Calculated properties

formula & space group & experiment & method & result \\
\hline
CaC2 & C2/m & CaC2 (P-1): volume = 16.32 Å³/atom (diffraction) & r2SCAN & average volume per atom 15.9 A^3/atom \\
HfFe3B2 & P6/mmm & - & r2SCAN & Hf 5d partial density of states at the Fermi level per eV per Hf atom 0.23; Fe 3d partial density of states at the Fermi level per eV per Fe atom 0.71; B 2p partial density of states at the Fermi level per eV per B atom 0.12 \\
tetragonal ReRbCsO₄ & #82 & - & r²SCAN+rVV10 & T_N 2.1 K; magnetic ordering temperature in the mean-field approximation 5.2 K; Curie–Weiss temperature -3.0 K; energy span of the magnon dispersion 3.2 meV; maximum magnon velocity v_max 1.9 km s⁻¹ \\
monoclinic Bi₃Au₂Sr₂ & #12 & - & r²SCAN+rVV10 & imaginary part of the dielectric constant due to interband transitions at 0.5 eV 63; imaginary part of the dielectric constant due to interband transitions at 0.75 eV 45; imaginary part of the dielectric constant due to interband transitions at 1 eV 31; imaginary part of the dielectric constant due to interband transitions at 1.25 eV 27; imaginary part of the dielectric constant due to interband transitions at 1.5 eV 25; imaginary part of the dielectric constant due to interband transitions at 2 eV 17 \\
hexagonal Al₂AgMg₆ & #189 & - & r2SCAN & average volume per atom 20.1 A^3/atom \\
monoclinic AgIrBa₄ & #15 & - & r2SCAN & Bader partial charge averaged over Ba sites 0.96 e; Bader partial charge averaged over Ir sites -2.24 e; Bader partial charge averaged over Ag sites -1.60 e \\
Cr(HSeO3)(SeO3)·2H2O & Pc & - & r²SCAN+U+rVV10 & magnetization 0.21 T \\
monoclinic Ac₂YLaO₆ & #14 & - & r2SCAN & per-atom electron population of the occupied La(5d) states 1.2; barycentre of the filled part of the La 5d band referenced to the valence band edge E_v -1.84 eV; per-atom electron population of the occupied La(4f) states 0.3; barycentre of the filled part of the La 4f band referenced to the valence band edge E_v -0.86 eV; per-atom electron population of the occupied Y(4d) states 1.2; barycentre of the filled part of the Y 4d band referenced to the valence band edge E_v -1.78 eV \\
hexagonal Na₃As (sodium arsenide) & #194 & - & r2SCAN & hole effective mass in the ab plane 1.4 m₀; c-axis hole effective mass 5.1 m₀ \\
Sc8Se & P-62m & - & r2SCAN & average volume per atom 23.4 A^3/atom \\
trigonal Al₂Ti₄ON & #164 & - & r2SCAN & mean Bader atomic volume of titanium 10.7 Å^3; mean Bader atomic volume of aluminum 19.9 Å^3; mean Bader atomic volume of oxygen 10.3 Å^3; mean Bader atomic volume of nitrogen 10.9 Å^3 \\
Zr3Ge2 & P4/mbm & - & r2SCAN & reflectivity for light of wavelength 450 nm 44 %; reflectivity for light of wavelength 550 nm 48 %; reflectivity for light of wavelength 633 nm 48 %; reflectivity for light of wavelength 650 nm 47 % \\
orthorhombic Ga₂CuNi₅ & #55 & - & r2SCAN & N(E_F) 0.65 per eV per atom \\
monoclinic Pt₆Pd₂Rh & #12 & - & r2SCAN & mean Bader atomic volume of rhodium 13.9 Å^3; mean Bader atomic volume of palladium 14.1 Å^3; mean Bader atomic volume of platinum 15.7 Å^3 \\
orthorhombic PdNa₂S₂ & #36 & - & r2SCAN & shear modulus of elasticity 17.7 GPa; elastic modulus 46.8 GPa; Poisson ratio (ν) 0.32; volumetric mass density 3.61 g/cm³; B 41.5 GPa; universal elastic anisotropy index 1.7 \\
orthorhombic NiZr₂Si & #38 & - & r2SCAN & magnetic moment 0.19 μ_B/atom \\